First-principles data

w-BN in P63mc, at 2.5 GPa by DFT (PBE) -> orientationally averaged effective hole mass (harmonic average) 0.696 mₑ
delafossite CuGaO2 by PET-OMat-S (machine-learned potential) -> volume 11.4 Å³ per atom [expt.: volume 11.32 Å³/atom (diffraction)]